| formula | symmetry | system | method | remark | result | experiment |
|---|---|---|---|---|---|---|
| SiO₂ (silicon(IV) oxide) | Ima2, #46 | - | PBE | - | calculated largest energy gap near the Fermi level 5.603 eV; calculated energy of the lowest unoccupied state relative to the highest occupied state 5.603 eV | SiO2 (phase not stated): band gap = 8.8 eV |
| trirutile magnesium ditantalate(100) surface | - | 7.2 Å thick | PBE | - | ionisation energy 8.0 eV | - |
| LuZrSb(100) surface | I4/mmm, #139 | 6.4 Å thick | r2SCAN | - | DOS near EF (about ±0.2 eV) 1.098 states/eV per atom | - |
| GeSn₃ | P2/m, #10 | neutral V(Ge), 32-atom cell, Sn-rich growth conditions | r2SCAN | doubtful: it includes the strain energy of another functional's geometry | E_f 0.9 eV | - |
| epsilon-FeSi | P213 | (001) surface, 13.3 Å film | LAK | doubtful: it includes the strain energy of another functional's geometry | surface energy σ 2.6 J/m^2 | - |
| Ge3Si5 | P1 | Ga substituting for Ge (site 1 of 3), 1 in 12 | RPBE | - | calculated largest energy gap near the Fermi level 0.623 eV; calculated energy of the lowest unoccupied state relative to the highest occupied state 0.000 eV | - |
| hexagonal copper(II) sulphide | - | Se(S) (5-fold site), 1 of 18 replaced | PBEsol | - | substitution energy E_sub 0.6 eV | - |
| Cs2TiF6 | P-3m1 | - | LDA | - | formation energy from the elements -3.5 eV/atom | - |
| ZnGeHf₂O₆ | R3, #146 | - | PBEsol | - | calculated density 8.156 g/cm^3; average nearest-neighbor distance ⟨dNN⟩ 2.056 Å; lattice parameter a 5.419 Å; average nearest-neighbor distance around Hf (CN = 6) 2.081 Å | - |
| Ta | Im-3m | - | PBEsol | - | atomic volume 18 Å3/atom | volume = 18.01 Å³/atom (diffraction) |
| TiPtSi | Pnma, #62 | - | PBEsol | - | atomic volume 15 Å3/atom | - |
| hexagonal niobium disilicide(0001) surface | - | 6.6 Å thick | PBEsol | - | DOS near EF (about ±0.2 eV) 0.890 states/eV per atom | - |
| TaCl₄ (tantalum(IV) chloride) | C2/m, #12 | - | LDA | doubtful: it includes the strain energy of another functional's geometry | formation energy from the elements -1.5 eV/atom | formation enthalpy = -705 kJ/mol (monoclinic, 298 K) |
| hexagonal-diamond germanium(112̄0) surface | P6₃/mmc, #194 | H-terminated 10.0 Å slab | PBEsol+D3(BJ) | - | calculated electronic band gap 1.2 eV | - |
| Sc₄AlGaN₆(010) surface | C2/m, #12 | 9.2 Å thick | PBEsol | - | surface energy σ 2.7 J/m^2 | - |
| WMoSi₄(110) surface | Cmme, #67 | 7.9 Å thick | PW91 | doubtful: it includes the strain energy of another functional's geometry | surface energy σ 2.4 J/m^2 | - |
| ScAlO₃ (scandium orthoaluminate) | R3c, #161 | (112̄0) surface, 10.2 Å thick | PBE | - | electron affinity 2.8 eV | - |
| LiPd₂Sn | Fm3̄m, #225 | - | PET-OMAD-S (machine-learned potential) | - | formation energy from the elements -0.7 eV/atom | - |
| Al₅InTeSe₃S₂ | - | 2D slab | r2SCAN+D4 | doubtful | electron affinity 3.7 eV | - |
| SnGeTe2 | Cm | - | PBEsol | - | lattice parameter a 7.498 Å; b lattice parameter 4.293 Å; cell parameter along the c axis 7.469 Å; calculated density 6.537 g/cm^3; average nearest-neighbor distance ⟨dNN⟩ 2.920 Å; angle β between the conventional lattice vectors a and c 109.3 ° | - |
| CuInTe2 | I-42d | - | PBEsol | - | Voigt–Reuss–Hill shear modulus 20.71 GPa; Hill-averaged Young's modulus 54.66 GPa; elastic modulus C11 68.11 GPa; elastic modulus C12 42.80 GPa; elastic modulus C13 41.47 GPa; elastic modulus C33 67.18 GPa | Young's modulus = 64 GPa (chalcopyrite, ultrasound) |
| chalcopyrite InGaP₂ | - | Sn(Ga), 1 of 8 replaced | TPSS | - | calculated largest energy gap near the Fermi level 1.085 eV; calculated energy of the lowest unoccupied state relative to the highest occupied state 0.000 eV | undoped In0.5Ga0.5P (alloy): band gap = 1.99 eV (13 K, direct) |
| GaAlAs₂ | Cm, #8 | neutral Al(Ga) (site 1 of 2), 32 atoms per supercell | HSE06@PBE | - | calculated largest energy gap near the Fermi level 1.727 eV; calculated energy of the lowest unoccupied state relative to the highest occupied state 1.727 eV | - |
| TiIrO4 | Cmmm | Rh substituting for Ir, 1 in 4 | PBEsol | - | DOS near EF (about ±0.4 eV) 0.366 states/eV per atom | - |